{"formula": "B1 Dy1 Ge1 O5", "sg": "P3₁, No. 144", "xc": "GGA-PBEsol", "cell volume per atom [Å³ per atom]": 11}
{"formula": "Cs2BiReO6", "sg": "R3m", "xc": "r²SCAN", "cell volume per atom [Å³ per atom]": 22}
{"formula": "intermetallic KPb₃", "sg": "Pm3̄m, No. 221", "xc": "r²SCAN", "cell volume per atom [Å³ per atom]": 32}
{"formula": "LiCaAs", "sg": "P4/nmm", "xc": "r2SCAN+rVV10", "cell volume per atom [Å³ per atom]": 20}
{"formula": "Br2 Se1 Zn2", "sg": "Cmc2₁, No. 36", "xc": "HSE06+D3", "cell volume per atom [Å³ per atom]": 26}
{"formula": "Nb2 S1 Si1", "sg": "P6̄m2, No. 187", "xc": "r²SCAN", "cell volume per atom [Å³ per atom]": 16}
{"formula": "SrPbI (strontium lead iodide)", "sg": "P4/nmm, No. 129", "xc": "r2SCAN+rVV10", "cell volume per atom [Å³ per atom]": 35}
{"formula": "Pb2 Sb1 Te1", "sg": "R3̄m, No. 166", "xc": "r²SCAN", "cell volume per atom [Å³ per atom]": 33}
{"formula": "Cs₃BiO₄ (cesium bismuth oxide)", "sg": "Pnma, No. 62", "xc": "r2SCAN+rVV10", "cell volume per atom [Å³ per atom]": 26}
{"formula": "intermetallic Li₂PbSn", "sg": "I4/mmm, No. 139", "xc": "r²SCAN", "cell volume per atom [Å³ per atom]": 22}
{"formula": "Cl1 In1 S1", "sg": "P2₁/m, No. 11", "xc": "r2SCAN+rVV10", "cell volume per atom [Å³ per atom]": 25}
{"formula": "Mg₃Sb₂ (magnesium antimonide)", "sg": "P3̄m1, No. 164", "expt.": "volume = 26.18 Å³/atom (diffraction)", "xc": "r²SCAN", "cell volume per atom [Å³ per atom]": 26}